Formula & Symmetry & Case & lab value & Theory & Remark & Result \\
\hline
Nb₂ZrN₃ & P2/m, #10 & at the lattice parameters of Hf₂ZrN₃ & - & PBE & - & DOS near EF (about ±0.4 eV) 0.455 states/eV per atom \\
elpasolite Cs₂NaScCl₆ & - & - & - & rSCAN & - & calculated lowest direct band-gap energy E_dir 4.441 eV \\
Na₂PtO₆ & R3̄, #148 & - & - & PET-OMat-S (machine-learned potential) & without LO-TO splitting & maximum zone-center phonon frequency (no LO-TO splitting) 774 cm-1 \\
SnSi2Ge3 & P3m1 & -0.5% biaxial strain in the (0001) plane & - & PBEsol & - & calculated band gap 0.00 eV \\
YGa₂N₃ & P3̄m1, #164 & - & - & PET-MAD-S 1.6 (machine-learned potential) & - & lowest Γ-point phonon frequency excluding acoustic modes (imaginary reported as negative) -114.3 cm-1 \\
ZrTiSiGe & Pm, #6 & pressurized to 12 GPa & - & PBE & - & DOS near EF (about ±0.2 eV) 0.248 states/eV per atom \\
Cd2SnGeO6 & R3 & - & - & PBE & - & bulk modulus B 149 GPa \\
Pt₈GeSi₇ & Pm, #6 & (100) in-plane biaxial strain of +3% & - & SevenNet-0 (machine-learned potential) & - & strain energy 10.10 meV/atom; average in-plane normal stress (+ tensile, − compressive) 3.419 GPa \\
FeCr2Se4 & C2/m & +3% biaxial strain in the (010) plane, other dimensions held & - & LDA & - & DOS near EF (about ±0.2 eV) 1.007 states/eV per atom; strain energy 23.82 meV/atom; average in-plane normal stress (+ tensile, − compressive) 7.649 GPa \\
Mn₂PCl & R3̄m, #166 & - & - & SevenNet-0 (machine-learned potential) & not the ground state & C44 6.99 GPa; VRH Poisson's ratio 0.409; polycrystalline longitudinal sound velocity 4.431 km/s; vt (polycrystal) 1.739 km/s; θD from elastic constants 223.7 K \\
KLaInTaO6 & P4mm & - & - & MACE-MPA-0 (machine-learned potential) & - & lowest Γ-point phonon frequency excluding acoustic modes (imaginary reported as negative) -66.74 cm-1 \\
CaVF₅ & C2/c, #15 & - & - & PBE+U & - & formation energy from the elements -3.69 eV/atom \\
As₃Ga₃N₄Sb₂ & P3m1, #156 & - & - & rVV10 & - & cell volume per atom 18.2 Å³ per atom \\
In4AlGaTe6 & - & sheet & - & HSE06@PBE & - & calculated band gap 2.29 eV \\
Ga2TeSe & P3m1 & - & - & MACE-MPA-0+D3(BJ) (machine-learned potential) & - & lowest Γ-point phonon frequency excluding acoustic modes (imaginary reported as negative) 22.55 cm-1 \\
MgZn₇O₈ & Pm, #6 & -0.5% uniaxial strain parallel to [001] & - & PET-OMAD-S+D3(BJ) (machine-learned potential) & - & cell volume per atom 11.6 Å³ per atom \\
Nb₄CrN₅ & C2/m, #12 & - & - & PET-OMat-S (machine-learned potential) & - & formation energy from the elements -0.82 eV/atom \\
W₂CoNiSi₂ & R3̄m, #166 & - & - & LDA & doubtful: it includes the strain energy of another functional's geometry & formation energy from the elements 0.11 eV/atom \\
WZ InP & - & - & - & PET-MAD-S 1.6 (machine-learned potential) & - & lowest Γ-point phonon frequency excluding acoustic modes (imaginary reported as negative) 53.89 cm-1 \\
SrCrBO4 & Ccc2 & - & - & PBE+U & - & a 8.823 Å; length of lattice vector b 15.71 Å; unit-cell parameter c 6.371 Å \\
MgZnSe₂ & Cm, #8 & +2.4% uniaxial strain parallel to [001] & - & PBE & - & hole eff. mass (directional harmonic avg.) 0.373 m_0; strain energy 2.232 meV/atom; uniaxial stress (+ tensile, − compressive) 1.313 GPa \\
Sr₂TiRuO₆ & P4/mmm, #123 & (001) in-plane biaxial strain of -1.5% & - & PBEsol & doubtful & net spin moment 0.06 μB per atom \\
HfZrW₂Mo₂ & Imm2, #44 & pressurized to 3 GPa & - & PBEsol & - & cell volume per atom 17.6 Å³ per atom \\
RbO₄I & F4̄3m, #216 & - & - & PBE & doubtful & formation energy from the elements -0.46 eV/atom \\
InGaAlAs3 & Cm & - & - & PET-OMAD-S+D3(BJ) (machine-learned potential) & - & bulk modulus B 66 GPa \\
Al4P2AsSb & Cm & - & - & LDA & - & formation energy from the elements -0.44 eV/atom \\
Fe₂Co₃Ni₃ & P4mm, #99 & (001) in-plane biaxial strain of -3% & - & PBEsol & - & strain component in the direction normal to (001) 3.683 % \\
NiBr₂ & - & 2D form, at the lattice parameters of NiCl₂ & - & PW91+U & - & calculated band gap 2.08 eV \\
Ho2Mn3Os & Ama2 & - & - & PBE & - & a 8.745 Å; length of lattice vector b 9.151 Å; unit-cell parameter c 5.131 Å \\
4H-SnS₂ & P6₃mc, #186 & (0001) in-plane biaxial strain of -0.8% & unstrained SnS2 (P-3m1): static permittivity = 6.2 (along c) & PBE+D3(BJ) & - & static dielectric constant 14.7 \\
SrSnZr2O6 & P4/mmm & at 4 GPa & - & PBEsol & - & a 4.094 Å; unit-cell parameter c 8.196 Å; theoretical density 5.859 g cm⁻³; average nearest-neighbour interatomic distance 2.214 Å \\
anti-CdCl2-type Cs2O & R-3m & -0.75% biaxial strain in the (0001) plane & - & PBEsol & - & electron effective mass m* 0.35 m_0 \\